[LDA] SrAl2SiSn (space group P3m1): volume = 24.0 Å³/atom
[r2SCAN] tetragonal niobium digermanide (NbGe₂) (space group I4/mmm, no. 139): resistivity from phonons at 300 K (in the basal plane) = 11.19 μΩ cm, resistivity from phonons at 300 K (along c) = 15.74 μΩ cm, electron-phonon coupling constant λ = 0.300, electrons' mean free path at 300 K = 11.74 nm [lab value: NbGe2 (P6222): resistivity 54 μΩ cm (in the basal plane, 300 K, PPMS resistivity), resistivity 29 μΩ cm (along c, 300 K, PPMS resistivity); NbGe2 (P6422): electron–phonon coupling constant 0.51 (single crystal, by McMillan's formula, inverted McMillan equation)]